{"formula": "LaZnSi", "sg": "I-4m2", "xc": "HSE06 hybrid DFT", "calculated E_g [eV]": 0.00}
{"formula": "HfO6PtSr2", "sg": "#12", "case": "biaxially strained by +3% in the (001) plane, cell otherwise fixed", "xc": "optB88-vdW", "calculated E_g [eV]": 1.58}
{"formula": "Al2PSb", "sg": "#8", "case": "keeping the Ga2PSb lattice", "xc": "SCAN+rVV10", "calculated E_g [eV]": 0.94}
{"formula": "BiInO4", "sg": "#13", "case": "(001)-plane biaxial strain: +1.5%", "xc": "r2SCAN+SOC", "calculated E_g [eV]": 0.15}
{"formula": "InMgSc2", "sg": "#47", "xc": "MS2", "calculated E_g [eV]": 0.00}
{"formula": "Sc2YAlN4", "sg": "P4mm", "xc": "HISS", "calculated E_g [eV]": 1.60}
{"formula": "PtS3Se3Sn2", "sg": "#8", "case": "under 3 GPa", "xc": "r2SCAN+rVV10", "calculated E_g [eV]": 0.71}
{"formula": "Cl2F4K2S", "sg": "#87", "xc": "GW (G0W0 from r2SCAN)", "calculated E_g [eV]": 4.45}
{"formula": "Sc2InAlN4", "sg": "R3m", "case": "+2.25% biaxial strain in the (0001) plane", "xc": "HSE06 hybrid DFT", "calculated E_g [eV]": 2.07}
{"formula": "TiMoRu3Ni3", "sg": "P4mm", "xc": "HSEsol+SOC", "calculated E_g [eV]": 0.00}
{"formula": "Ag2Al", "sg": "#36", "xc": "r2SCAN meta-GGA", "calculated E_g [eV]": 0.00}
{"formula": "Sc2Te", "sg": "#139", "case": "(001)-plane biaxial strain: -3%", "xc": "HSE06 hybrid DFT", "calculated E_g [eV]": 0.00}
{"formula": "AlGaN2", "sg": "#59", "case": "(100)-plane biaxial strain: -2%", "xc": "HSE06 hybrid DFT", "calculated E_g [eV]": 3.71}
{"formula": "Al3GaIn2P4Sb2", "sg": "#8", "xc": "DFT (PBEsol)", "calculated E_g [eV]": 0.00}
{"formula": "CaMnO8Se2", "sg": "#12", "case": "keeping the CaMnS2O8 lattice", "xc": "HSE06 hybrid DFT", "calculated E_g [eV]": 3.97}
{"formula": "Ga5P3As2", "sg": "I-4m2", "case": "on the lattice of In5P3As2", "observed": "unstrained GaAs0.4P0.6 (alloy, F-43m): band gap 2.1 eV (300 K)", "xc": "PBE0", "calculated E_g [eV]": 0.49}
{"formula": "Mo2Ru", "sg": "#67", "xc": "HISS", "calculated E_g [eV]": 0.00}
{"formula": "Co3Fe2Ge", "sg": "#164", "case": "-2% axial strain in the [0001] direction", "xc": "r2SCAN meta-GGA", "calculated E_g [eV]": 0.00}
{"formula": "Ti2VSn", "sg": "P4/mmm", "xc": "MS-B86bl", "calculated E_g [eV]": 0.00}
{"formula": "L12 Rh3Ta", "case": "+4.5% shear, axes [110] and [001]", "xc": "DFT (PBEsol)", "calculated E_g [eV]": 0.00}
{"formula": "InSSbSe2", "sg": "#156", "case": "+4.5% shear, axes [11-20] and [1-100]", "xc": "DD-RSH-CAM", "calculated E_g [eV]": 0.84}
{"formula": "1T-HfS2", "sg": "P-3m1", "case": "+2.4% shear strain between [1-100] and [11-20]", "observed": "unstrained HfS2 (1T octahedral layered, P-3m1): band gap 1.96 eV", "xc": "DD-RSH-CAM", "calculated E_g [eV]": 1.81}
{"formula": "Sn4S7Se", "sg": "R3m", "case": "at 6 GPa", "xc": "sX-LDA", "calculated E_g [eV]": 1.16}
{"formula": "NNb2Ru", "sg": "#187", "xc": "BLYP", "calculated E_g [eV]": 0.00}